First-principles data

Q: What does DFT (PBE) give for perovskite KMgF3 (space group Pm-3m)?
A: The volume is 13.3 Å³ per atom.
Experimentally, it has a volume of 12.67 Å³/atom (diffraction).